First-principles data

Within GW (G0W0 from PBE), zinc-blende SnC (F-43m) (at 8 GPa) is found to have a computed band-gap energy of 1.43 eV.

AlGaInN5Sc2 (Cm, monoclinic) was studied in DFT-PBE, where its computed band-gap energy equals 1.75 eV.

Within DFT-r2SCAN, Al2O6TiY (I-42m, tetragonal) is found to have a computed band-gap energy of 0.56 eV.

h-boron nitride (P63/mmc, hexagonal) (+1.12% shear strain between [11-20] and [1-100]) was studied in GFN1-xTB (tight binding), where its computed band-gap energy equals 3.35 eV. As measured, unstrained BN (hexagonal, P63/mmc) has a band gap of 6.4 eV (approximate).

Within PBE0@PBE, a two-dimensional (2D) nanosheet of gallium nitride (GaN) is found to have a computed band-gap energy of 4.17 eV.

Pb2ZrTiO6 (I4mm) (+1.6% uniaxial strain along [001]) was studied in LAK, where its computed band-gap energy equals 2.83 eV.

B2 cesium chloride (-1.5% biaxial strain in the (111) plane) was studied in B3PW91, where its computed band-gap energy equals 7.21 eV. In the lab, unstrained CsCl (Pm-3m) shows a band gap of 8.3 eV.

Within DFT-r2SCAN, gamma-silicon nitride (Fd-3m, cubic) is found to have a computed band-gap energy of 4.00 eV. In experiments on it, the band gap is 4.8 eV (c (cubic)).

Within DFT-r2SCAN, ScTaO4 (Pnc2) (+1.6% uniaxial strain along [001], other dimensions held) is found to have a computed band-gap energy of 4.17 eV.

Within r²SCAN+D3(BJ), GaInSe2 (P3m1, trigonal) (+1.5% biaxial strain in the (0001) plane) is found to have a computed band-gap energy of 0.66 eV.

ZnAl (R-3m) (on the lattice of CdAl) was studied in DFT-PBE, where its computed band-gap energy equals 0.00 eV.

Si7Sn (Pm, monoclinic) (+1% biaxial strain in the (001) plane) was studied in B3PW91, where its computed band-gap energy equals 1.12 eV.